Simulation summary

DFT (PBEsol) run on GdBi2O4Cl [P4/mmm] finished: lattice constant a = 3.867 Å, lattice constant c = 8.876 Å, density = 8.440 g/cm³, mean distance to the nearest neighbour = 2.388 Å, shortest distance from Bi to its first shell of neighbours = 2.229 Å, longest distance from Bi to its first shell of neighbours = 2.229 Å; vs lab value: a = 3.876, c = 8.922 Å (diffraction)